Simulation summary

Formula	Space group	System	Functional	Result	observed
MgGe2	R-3m	-	DFT-PBEsol	lattice constant a 3.910 Å; lattice constant c 14.04 Å; density 4.543 g/cm³; mean distance to the nearest neighbour 2.649 Å	-
PbSr4TeSe4	I4/m, #87	-	DFT-r2SCAN	lattice constant a 10.04 Å; lattice constant c 6.332 Å; density 5.207 g/cm³; mean distance to the nearest neighbour 3.105 Å	-
Sn2MoNb5	P-4m2, #115	-	DFT-r2SCAN	lattice constant a 5.257 Å; lattice constant c 5.280 Å; density 9.081 g/cm³; mean distance to the nearest neighbour 2.698 Å	-
ScAg2F5	Immm, #71	at a pressure of 1.5 GPa	DFT-r2SCAN	lattice constant a 4.014 Å; lattice constant b 5.599 Å; lattice constant c 10.00 Å; density 5.254 g/cm³; mean distance to the nearest neighbour 2.110 Å; shortest distance from F to its first shell of neighbours 2.000 Å	-
ZnAu2Hf	Fm-3m, #225	-	DFT-r2SCAN	lattice constant a 6.538 Å; density 15.16 g/cm³; mean distance to the nearest neighbour 2.831 Å	-
Al5PSb4	R3m, #160	at a pressure of 1.5 GPa	DFT-r2SCAN	lattice constant a 4.240 Å; lattice constant c 52.00 Å; density 4.018 g/cm³; mean distance to the nearest neighbour 2.560 Å; shortest distance from Sb to its first shell of neighbours 2.620 Å; longest distance from Sb to its first shell of neighbours 2.650 Å	-
mohite (SnCu2S3)	-	under uniaxial strain of +1% in the [001] direction	DFT-PBEsol	lattice constant a 6.600 Å; lattice constant b 11.36 Å; lattice constant c 6.682 Å; density 4.830 g/cm³; mean distance to the nearest neighbour 2.296 Å; shortest distance from S to its first shell of neighbours 2.267 Å	SnCu2S3 (Cc): a = 6.65, b = 11.53, c = 6.66 Å (powder, on the paper's own axes); unstrained SnCu2S3 (monoclinic, Cc): density = 4.708 g/cm³ (single crystal, X-ray density)
1T-SnS2	-	-	HSE06+D3	lattice constant a 3.648 Å; lattice constant c 6.074 Å; density 4.336 g/cm³; mean distance to the nearest neighbour 2.557 Å; shortest distance from Sn to its first shell of neighbours 2.557 Å; longest distance from Sn to its first shell of neighbours 2.557 Å	a = 3.639, c = 5.884 Å (CdI2 type), density = 4.51 g/cm³ (hexagonal)